Computed values

At the r2SCANh level, TaTlS3 [Pnma, no. 62] (r2SCAN-optimized structure) shows a theoretical band gap Eg of 1.19 eV. As measured, it has a band gap of 0.78 eV (chain structure of edge-sharing double octahedra, powder, optical measurement).
According to r2SCAN+rVV10, corrected for spin-orbit coupling, Ba4Ga4SnSe12 [P-421c] has a theoretical band gap Eg of 1.80 eV. Measurements on it find a band gap of 2.16 eV (tetragonal).